DFT results

With PBEsol+DMFT, we obtain for KPdO6Br (P312) a largest persistent d-electron local moment in the paramagnet of 0.026 μB and a maximum instantaneous local moment of a d shell of 1.121 μB. With DFT (r2SCAN), we obtain for NaLiSrBr4 (Cm) an effective mass of electrons of 0.37 m0. Calculations on hexagonal CuAl6Ge2 (No. 189) with PET-OMAD-S (machine-learned potential) (remark: without LO-TO splitting) yield a highest phonon wavenumber at q = 0 (without LO–TO splitting) of 302 cm^-1. With hybrid DFT (HSE06), we obtain for orthorhombic LaIn (No. 63) a lowest Γ-point phonon frequency excluding acoustic modes (imaginary reported as negative) of 54.40 cm^-1. Calculations on LiTiPdAl (F-43m) with DFT (PBEsol) yield a bulk elastic modulus of 126 GPa. With PBEsol+DMFT, we obtain for ZrNbRe2 (P4/mmm) a calculated band gap E_g of 0.00 eV. As measured, unstrained MgMoN2 (P63/mmc) has a volume of 9.68 Å³/atom (298 K, diffraction). With rSCAN, we obtain for MgMoN2 (P63/mmc) (-4.5% biaxial strain in the (10-10) plane) a volume per atom of 9.0 A^3/atom. With HSEsol, we obtain for tetragonal Mg3TiPd4 (No. 123) (remark: doubtful) a DOS near E_F (about ±0.2 eV) of 0.352 states/eV per atom. With hybrid DFT (HSE06), we obtain for LuAgOSe (P4/nmm) a volume per atom of 17.9 A^3/atom. With DFT (r2SCAN), we obtain for LuInAl2O6 (P-3m1) a volume per atom of 11.1 A^3/atom. Calculations on InGa3SbAs3 (Pm) with TASK yield a calculated smallest direct gap of 0.721 eV. With PBEsol+D3(BJ), we obtain for hexagonal RbICl2 (No. 194) a calculated smallest direct gap of 2.094 eV. With hybrid DFT (HSE06), we obtain for cubic AgSn2 (No. 225) a lowest Γ-point phonon frequency excluding acoustic modes (imaginary reported as negative) of 86.53 cm^-1. With hybrid DFT (HSE06), we obtain for monoclinic LiTl4Br3I2 (No. 12) a volume per atom of 39.1 A^3/atom. Calculations on monoclinic Cu2HgGeS2Te2 (No. 5) (+1% biaxial strain in the (010) plane) with DFT (r2SCAN) (remark: without LO-TO splitting) yield a highest phonon wavenumber at q = 0 (without LO–TO splitting) of 327 cm^-1. Calculations on Sc3WO (Pm-3m) (on the lattice of Sc3NbO) with DFT (r2SCAN) yield a ⟨d_NN⟩ of 2.396 Å and an average W-site bond length (12 nearest neighbors) of 3.130 Å.